Formula; Space group; Case; Theory; Remark; V/N [Å³/atom]; measured
antimony (Sb); No. 141; -; HSE06; -; 28.4; Sb (R-3m): volume 30.21 Å³/atom (299 K, diffraction)
NbSeSH; No. 160; SL with (m, n) = (2, 2); SevenNet-0+D3(BJ) (machine-learned potential); -; 17.1; -
GaZn2Rh; No. 11; -; PBEsol; -; 13.9; -
Pt2TiZrSi4; No. 12; SL with (m, n) = (2, 2); SevenNet-0 (machine-learned potential); doubtful: it relaxed to a cell whose proportions differ from the given one's by over 8%; 15.8; -
In4AuRh; No. 123; -; r2SCAN; -; 22.3; -
Sn2Ru; No. 140; -; r2SCAN; -; 19.6; volume 19.37 Å³/atom (diffraction)
SnAgCuMgTe4; No. 3; SL with (m, n) = (2, 2); PBEsol; -; 30.9; -
SnInAg6; No. 65; SL with (m, n) = (1, 1); PBEsol; -; 17.9; -
AlTiW2Ta4; No. 123; SL with (m, n) = (2, 2); PBEsol; -; 16.7; -
GaAlPt2NiTi; No. 25; SL with (m, n) = (2, 2); PBEsol; -; 14.0; -
ZnBaSbF; No. 129; -; vdW-DF-C09; -; 22.9; volume 24.08 Å³/atom (293 K, diffraction)
BiGa2CoLa; No. 123; -; PET-OMat-S (machine-learned potential); -; 23.2; -
Al2AsP; No. 164; SL with (m, n) = (2, 2); r2SCAN; -; 17.0; -
ZrTiSe2H2Br2; R3m; 2 + 2 superlattice; PET-OMAD-S+D3(BJ) (machine-learned potential); -; 16.5; -
Ti; Im-3m; -; N12-SX; -; 17.4; volume 17.68 Å³/atom (298 K, diffraction)
Pt3Al3Co2Rh4; No. 65; SL with (m, n) = (1, 1); SevenNet-l3i5 (machine-learned potential); -; 14.1; -
InCuSeS; No. 81; SL with (m, n) = (2, 2); AM05; -; 23.0; -
β-lead(II) oxide; No. 57; -; rev-vdW-DF2; -; 19.6; volume 19.30 Å³/atom (diffraction)
BSi2As; No. 122; -; PBEsol; -; 16.2; -
Al3CuRh4; No. 47; -; r2SCAN; -; 13.1; -
TaNbN2; Pbcm; 2 + 2 superlattice; PBEsol; -; 10.4; -
TiAlRu; Pmma; 2 + 2 superlattice; PBEsol; -; 14.8; -
Ga2Co2Ca; No. 70; -; r2SCAN; -; 17.0; -
NbSeS; No. 160; SL with (m, n) = (1, 1); rev-vdW-DF2; -; 20.8; -